Formula  Symmetry  measured  Method  Result
sylvanite AgAuTe₄  -  -  PBE  second-order elastic constant C33 69.9 GPa; second-order elastic constant C44 14.0 GPa; second-order elastic constant C66 21.7 GPa
scheelite-type BaWO4  I41/a  -  optB88-vdW  aggregate shear modulus 26.3 GPa; Young's modulus of a randomly oriented polycrystal 69.4 GPa; polycrystalline Poisson's ratio ν 0.318; second-order elastic constant C11 98.7 GPa; second-order elastic constant C12 57.7 GPa; second-order elastic constant C13 44.3 GPa
cubic BaF2  Fm-3m  zone-centre LO phonon = 326 cm⁻¹ (fluorite, 298 K)  r2SCAN+D3  highest zone-center phonon frequency with LO-TO splitting 344 cm-1; longitudinal-optical (LO) phonon frequency at the Brillouin zone center 344 cm-1
alpha-BaZn₂As₂  -  -  RPBE  E_f -0.65 eV/atom
hexagonal CsTi₃Bi₅  P6/mmm, hexagonal  -  PBE  aggregate shear modulus 12.4 GPa; Young's modulus of a randomly oriented polycrystal 31.3 GPa; polycrystalline Poisson's ratio ν 0.265; second-order elastic constant C11 74.6 GPa; second-order elastic constant C12 31.8 GPa; second-order elastic constant C13 9.4 GPa
CaCl2-type CaBr₂  Pnnm, orthorhombic  volume = 32.74 Å³/atom (diffraction)  PBEsol  atomic volume 31.9 Å3/atom
cubic BaZrO₃  -  static permittivity = 43 (ceramic, at 1 MHz)  r2SCAN+D3  ε(0) 51.3
rock salt CsH  Fm3̄m, cubic  a = 6.39 Å (powder, 300 K)  r2SCAN  lattice parameter along the a axis 6.399 Å